Calculated properties

DFT (PBE) run on Zr2Sn3O10 (Cmmm) finished: calculated density = 6.031 g/cm3, average nearest-neighbour interatomic distance = 2.097 Å, lattice constant a = 6.873 Å, b = 6.901 Å, lattice constant c = 16.22 Å, average Zr-site bond length (6 nearest neighbors) = 2.111 Å
r2SCAN meta-GGA run on PbCdMg2 (F-43m) finished: calculated density = 6.256 g/cm3, average nearest-neighbour interatomic distance = 3.166 Å, lattice constant a = 7.312 Å, average Mg-site bond length (8 nearest neighbors) = 3.166 Å
DFT (PBEsol) run on PdCo2 (P4/mmm) finished: calculated density = 8.132 g/cm3, average nearest-neighbour interatomic distance = 2.471 Å, lattice constant a = 4.217 Å, lattice constant c = 2.576 Å, average Pd-site bond length (10 nearest neighbors) = 2.492 Å
DFT (PBE) run on MgHgO2 (Cm) finished: calculated density = 7.112 g/cm3, average nearest-neighbour interatomic distance = 2.054 Å, lattice constant a = 5.930 Å, b = 3.424 Å, lattice constant c = 5.907 Å, conventional-cell β = 90.01 deg
r2SCAN meta-GGA run on ZnCdGaIn3O8 (R3m) finished: calculated density = 6.723 g/cm3, average nearest-neighbour interatomic distance = 2.061 Å, lattice constant a = 6.357 Å, lattice constant c = 15.24 Å, average In-site bond length (6 nearest neighbors) = 2.170 Å
DFT (PBE) run on Sn3La5 (P6_3/mcm) finished: calculated density = 6.316 g/cm3, average nearest-neighbour interatomic distance = 3.310 Å, lattice constant a = 9.539 Å, lattice constant c = 7.010 Å, average Sn-site bond length (11 nearest neighbors) = 3.579 Å
DFT (PBEsol) run on CdSnAs2 (P-4m2) finished: calculated density = 5.645 g/cm3, average nearest-neighbour interatomic distance = 2.623 Å, lattice constant a = 4.274 Å, lattice constant c = 6.136 Å, smallest separation between any tin atom and another atom = 2.646 Å [experimental value: CdSnAs2 (chalcopyrite, I-42d): density = 5.72 g/cm³]
DFT (PBE) run on calcium metaplumbate (Pm-3m) finished: calculated density = 6.394 g/cm3, average nearest-neighbour interatomic distance = 2.300 Å, lattice constant a = 4.249 Å, average Pb-site bond length (6 nearest neighbors) = 2.124 Å
DFT (PBEsol) run on B2SbN (P-4m2) finished: calculated density = 5.534 g/cm3, average nearest-neighbour interatomic distance = 1.862 Å, lattice constant a = 2.711 Å, lattice constant c = 6.425 Å, average N-site bond length (4 nearest neighbors) = 1.579 Å
DFT-LDA run on VNbCo6 (P4/mmm) finished: calculated density = 9.664 g/cm3, average nearest-neighbour interatomic distance = 2.430 Å, lattice constant a = 3.500 Å, lattice constant c = 6.979 Å, average V-site bond length (12 nearest neighbors) = 2.435 Å
DFT (PBE) run on ordered Na3OBr0.5I0.5 (P4/mmm) finished: calculated density = 3.061 g/cm3, average nearest-neighbour interatomic distance = 2.520 Å, lattice constant a = 4.675 Å, lattice constant c = 9.351 Å, average Na-site bond length (2 nearest neighbors) = 2.338 Å
PBE+D3(BJ) run on PtTaS4 (P2/m) finished: calculated density = 7.308 g/cm3, average nearest-neighbour interatomic distance = 2.425 Å, lattice constant a = 5.490 Å, b = 3.495 Å, lattice constant c = 5.972 Å, conventional-cell β = 90.50 deg
DFT (PBEsol) run on Li8GeO6 (P6_3cm) finished: calculated density = 2.669 g/cm3, average nearest-neighbour interatomic distance = 1.883 Å, lattice constant a = 5.483 Å, lattice constant c = 10.71 Å, average Ge-site bond length (4 nearest neighbors) = 1.770 Å [experimental value: a = 5.501, c = 10.722 Å (diffraction)]
DFT (PBEsol) run on Fe3Co (Pm-3m) (remark: doubtful) finished: calculated density = 9.554 g/cm3, average nearest-neighbour interatomic distance = 2.405 Å, lattice constant a = 3.402 Å, average Co-site bond length (12 nearest neighbors) = 2.405 Å
rev-vdW-DF2 run on WSbI (P-6m2) finished: calculated density = 9.891 g/cm3, average nearest-neighbour interatomic distance = 2.809 Å, lattice constant a = 3.371 Å, lattice constant c = 14.75 Å, average Sb-site bond length (3 nearest neighbors) = 2.795 Å
rVV10 run on ordered SnS0.25Se0.75 (Cc) (remark: doubtful: the k-mesh, or the interpolation on it, may be too coarse) finished: calculated density = 5.562 g/cm3, average nearest-neighbour interatomic distance = 2.937 Å, lattice constant a = 8.505 Å, b = 24.45 Å, lattice constant c = 6.027 Å, conventional-cell β = 134.9 deg
DFT (PBEsol) run on Fe2CoPt (Cmmm) finished: calculated density = 12.40 g/cm3, average nearest-neighbour interatomic distance = 2.578 Å, lattice constant a = 5.186 Å, b = 7.213 Å, lattice constant c = 2.618 Å, average Pt-site bond length (12 nearest neighbors) = 2.587 Å
DFT (PBE) run on Ti3VSi2Ge2 (Pmmm) finished: calculated density = 5.460 g/cm3, average nearest-neighbour interatomic distance = 2.587 Å, lattice constant a = 3.591 Å, b = 4.466 Å, lattice constant c = 7.509 Å, average V-site bond length (12 nearest neighbors) = 2.780 Å
DFT (PBEsol) run on Cu3Ni (R-3m) finished: calculated density = 9.371 g/cm3, average nearest-neighbour interatomic distance = 2.485 Å, lattice constant a = 2.498 Å, lattice constant c = 24.54 Å, average Ni-site bond length (12 nearest neighbors) = 2.489 Å
DFT (PBEsol) run on lithium gallate (P4_12_12) finished: calculated density = 4.023 g/cm3, average nearest-neighbour interatomic distance = 1.863 Å, lattice constant a = 5.301 Å, lattice constant c = 6.386 Å, average Ga-site bond length (4 nearest neighbors) = 1.852 Å [experimental value: LiGaO2 (orthorhombic, Pna21): density = 4.175 g/cm³]
DFT (PBE) run on ordered Ta0.2Nb0.8 (Fmmm) finished: calculated density = 10.12 g/cm3, average nearest-neighbour interatomic distance = 2.863 Å, lattice constant a = 3.309 Å, b = 4.691 Å, lattice constant c = 23.36 Å, average Nb-site bond length (8 nearest neighbors) = 2.867 Å
DFT (PBE) run on GaSc2N3 (P-3m1) finished: calculated density = 5.100 g/cm3, average nearest-neighbour interatomic distance = 2.210 Å, lattice constant a = 3.161 Å, lattice constant c = 7.588 Å, average Ga-site bond length (6 nearest neighbors) = 2.183 Å
DFT (PBE) run on Zn3As2 (Ia-3), -1% biaxial strain in the (001) plane finished: calculated density = 5.470 g/cm3, average nearest-neighbour interatomic distance = 2.478 Å, d_min(As–first shell) = 2.467 Å, largest As–ligand distance in the first coordination shell = 2.571 Å, lattice strain perpendicular to the (001) planes = 1.056 % [experimental value: unstrained Zn3As2 (phase not stated): density = 5.609 g/cm³ (300 K, X-ray)]
r2SCAN meta-GGA run on NbTaYLaO8 (P2) finished: calculated density = 6.684 g/cm3, average nearest-neighbour interatomic distance = 1.988 Å, lattice constant a = 5.207 Å, b = 5.594 Å, lattice constant c = 5.402 Å, conventional-cell β = 96.28 deg
DFT (PBE) run on PbHgSSe (R3m) finished: calculated density = 8.325 g/cm3, lattice constant a = 4.212 Å, lattice constant c = 20.21 Å, average Hg-site bond length (6 nearest neighbors) = 2.891 Å
DFT (PBE) run on Ta2MoOs (Fm-3m), -1.5% biaxial strain in the (001) plane finished: calculated density = 16.70 g/cm3, average nearest-neighbour interatomic distance = 2.756 Å, d_min(Mo–first shell) = 2.756 Å, largest Mo–ligand distance in the first coordination shell = 2.756 Å, lattice strain perpendicular to the (001) planes = 0.989 %
DFT (PBE) run on α-sodium aluminate finished: calculated density = 3.487 g/cm3, average nearest-neighbour interatomic distance = 2.058 Å, lattice constant a = 2.900 Å, lattice constant c = 16.08 Å, average Na-site bond length (6 nearest neighbors) = 2.364 Å [experimental value: density = 3.61 g/cm³ (α-NaFeO2 type, high-pressure form, synthesised at 110 kbar and 900 C), a = 2.868, c = 15.88 Å (α-NaFeO2 type)]
DFT (PBEsol) run on hcp Li (P63/mmc) finished: calculated density = 0.566 g/cm3, lattice constant a = 3.068 Å [experimental value: density = 0.544 g/cm³ (hcp, 78 K, X-ray diffraction), a = 3.111 Å (β (A3, hcp), below 78 K)]
DFT (PBEsol) run on TaSbO5 (Cmcm) finished: calculated density = 6.609 g/cm3, average nearest-neighbour interatomic distance = 1.923 Å, lattice constant a = 3.862 Å, b = 13.02 Å, lattice constant c = 7.651 Å, average Sb-site bond length (6 nearest neighbors) = 1.984 Å
DFT (PBEsol) run on Ti4AlC2Bi (P-6m2) finished: calculated density = 6.427 g/cm3, average nearest-neighbour interatomic distance = 2.323 Å, lattice constant a = 3.149 Å, lattice constant c = 13.59 Å, average Bi-site bond length (12 nearest neighbors) = 3.068 Å
DFT (PBE) run on Na2HCl (P4/mbm) finished: calculated density = 1.808 g/cm3, average nearest-neighbour interatomic distance = 2.504 Å, lattice constant a = 6.724 Å, lattice constant c = 3.349 Å, average Na-site bond length (2 nearest neighbors) = 2.338 Å
DFT (PBEsol) run on TaBiBa2O6 (P4/mmm) finished: calculated density = 8.086 g/cm3, average nearest-neighbour interatomic distance = 2.245 Å, lattice constant a = 4.267 Å, lattice constant c = 8.579 Å, average Ba-site bond length (12 nearest neighbors) = 3.026 Å